How well do first-principles methods describe Sc2CrB6 (Pbam)?

### Volume
| source | value | notes |
|---|---|---|
| r2SCAN | 9.32 Å³/atom | calculated |
| expt. | 8.91 Å³/atom | diffraction |